First-principles data

Compound, Space group, Case, Functional, Remark, Result, observed
molybdenum rhenium gallium carbide MoReGaC, "P-3m1, No. 164", -, DFT (PBEsol), without LO-TO splitting, highest Γ-point phonon frequency 664 cm⁻¹, -
tungsten molybdenum titanium carbide WMo3TiC5, "Amm2, No. 38", on the lattice of WMo3CrC5, r2SCAN meta-GGA, -, electronic density of states near the Fermi level (within about 0.2 eV) 0.437 states/eV per atom, -
corundum-type Mg4Ta2O9, -, +1.5% biaxial strain in the (0001) plane, HSE06 hybrid DFT, -, average volume per atom 11.0 A^3/atom, unstrained Mg4Ta2O9 (P-3c1): volume = 10.82 Å³/atom (diffraction)
YRu2Hg3 intermetallic, "P6/mmm, No. 191", -, DFT (PBEsol), -, magnetization M 0.25 μB per atom, -
Ce3GeN, "Pm-3m, No. 221", -, DFT (PBEsol), -, calculated electronic band gap 0.00 eV, -
In2PAs, "P-4m2, No. 115", -, r2SCAN meta-GGA, -, average volume per atom 27.1 A^3/atom, -
Rh6SnPb intermetallic, "C2/m, No. 12", C2/m order, PET-OMAD-S (machine-learned potential), -, Voigt–Reuss–Hill shear modulus 87.32 GPa; VRH Young's modulus 232.4 GPa; ω_max(Γ) of the simulation cell 219.6 cm⁻¹; energy relative to the ordered Cmmm structure -2.344 meV atom⁻¹; Poisson's ratio from the Hill-averaged bulk and shear moduli 0.331; aggregate compressional wave velocity V_P 5.166 km/s, -
pyrite-type PbO2, "Pa-3, No. 205", "+1% biaxial strain in the (001) plane, other dimensions held", DFT (PBEsol), -, ΔE vs. the undeformed cell 2.196 meV atom⁻¹; average in-plane stress (σ_xx + σ_yy)/2 (tensile > 0) 3.162 GPa, -
aluminum tantalum carbide Al2TaC2, "Immm, No. 71", at 4.5 GPa, r2SCAN meta-GGA, -, average volume per atom 11.6 A^3/atom, -
Cu3Au-type PtNi3, -, +3.6% shear strain between [110] and [001], PBEsol+DMFT, -, largest lasting magnetic moment of any d shell in the paramagnetic regime 0.329 Bohr magnetons; largest instantaneous d-shell magnetic moment 1.057 Bohr magnetons; m*/m_band 2.014, -
TaS2H, "R3m, No. 160", -, r²SCAN+D3(BJ), -, orientationally averaged effective hole mass (harmonic average) 0.838 m₀, -
calcium oxide CaO, "Pm-3m, No. 221", at 4 GPa, rSCAN, -, calculated electronic band gap 3.34 eV, "CaO (rocksalt, Fm-3m) at ambient pressure: band gap = 6.9 eV"
TaPt2S3Se3, "Cm, No. 8", -, r²SCAN+rVV10, -, average volume per atom 20.8 A^3/atom, -
Hg3ZnS4, Amm2, -, DFT (PBEsol), -, compression modulus 63 GPa, -
Ag2SiS3, "Cc, No. 9", -, r2SCAN meta-GGA, -, m_e* 0.23 m₀, -
MgPd5Al4, P4/mmm, -, HSE06 hybrid DFT, -, electronic density of states near the Fermi level (within about 0.2 eV) 0.269 states/eV per atom, -
NbW2S5Te, "Cm, No. 8", "-1.5% biaxial strain in the (010) plane, other dimensions held", GFN1-xTB (tight binding), -, electronic density of states near the Fermi level (within about 0.2 eV) 0.740 states/eV per atom; ΔE vs. the undeformed cell 4.501 meV atom⁻¹; average in-plane stress (σ_xx + σ_yy)/2 (tensile > 0) -2.909 GPa, -
lead mercury selenide Pb5HgSe6, "C2/m, No. 12", +1.5% biaxial strain in the (001) plane, HSE06 hybrid DFT, -, calculated electronic band gap 0.66 eV, -
LuSc5SiSe3S2, "Cm, No. 8", -, PET-OMat-S (machine-learned potential), without LO-TO splitting, highest Γ-point phonon frequency 378 cm⁻¹, -
2H-MoSSe, P63mc, -, r²SCAN+rVV10, -, mass density 6.025 g/cm³; mean NN distance 2.460 Å; unit-cell parameter a 3.242 Å; unit-cell parameter c 12.54 Å; Mo-site bond length averaged over the 6 nearest neighbours 2.485 Å, -
Ta7Ni intermetallic, "Im-3m, No. 229", -, HSE06 hybrid DFT, -, average volume per atom 17.1 A^3/atom, -
Pt4Ni5 intermetallic, "I4/mmm, No. 139", +1.6% biaxial strain in the (001) plane, PBEsol+DMFT, -, largest lasting magnetic moment of any d shell in the paramagnetic regime 0.380 Bohr magnetons; largest instantaneous d-shell magnetic moment 1.063 Bohr magnetons; m*/m_band 1.785, -
AgCdGaTe2Se, "Cc, No. 9", -, AM05, doubtful: the gap is so narrow that the bands may be crossed or inverted, calculated electronic band gap 0.11 eV, -
HgZn2Cd2STe4, "P1, No. 1", P1 order with 56% unlike pairs, LC-ωPBE, doubtful: it includes the strain energy of another functional's geometry, energy relative to the ordered C2 structure 4.510 meV atom⁻¹, -
strontium calcium fluoride SrCaF4, "P4/mmm, No. 123", -3% biaxial strain in the (001) plane, DFT (PBEsol), -, m_e* 0.59 m₀, -
lithium niobium oxide LiNbO3, "R3m, No. 160", -, HSE06 hybrid DFT, -, calculated min. direct gap 5.340 eV; Voigt–Reuss–Hill shear modulus 25.89 GPa; VRH Young's modulus 73.06 GPa; elastic stiffness constant C11 244.1 GPa; elastic stiffness constant C12 124.5 GPa; elastic stiffness constant C13 78.09 GPa, "LiNbO3 (R3c): smallest direct gap = 4.3 eV (single crystal, 298 K, direct transition), Young's modulus = 170 GPa; LiNbO3 (trigonal, R3c): shear modulus = 66.86 GPa (single crystal, 298 K, Hill average of single-crystal constants, adiabatic, ultrasonic pulse)"
K2BaMnV2O8, P-3m1, "+2% biaxial strain in the (11-20) plane, other dimensions held", EV93, -, magnetization M 0.36 μB per atom, -
TiWO5, Cm, -, GAM, doubtful: it includes the strain energy of another functional's geometry, formation enthalpy -2.03 eV atom⁻¹, -
strontium calcium oxide SrCaO2, "P-3m1, No. 164", -, DSH, -, calculated min. direct gap 6.261 eV, -
UIr2 intermetallic, "Fd-3m, No. 227", -, DFT (PBEsol), -, magnetization M 0.37 μB per atom, -
Nb2Ta2S7Te, "Pm, No. 6", -, rVV10, without LO-TO splitting, highest Γ-point phonon frequency 374 cm⁻¹, -
C26H10F4S4, P21/c, at 1.5 GPa, rev-vdW-DF2, "doubtful: the k-points may have missed a band edge, or a crossing of bands", orientationally averaged effective hole mass (harmonic average) 4.573 m₀, -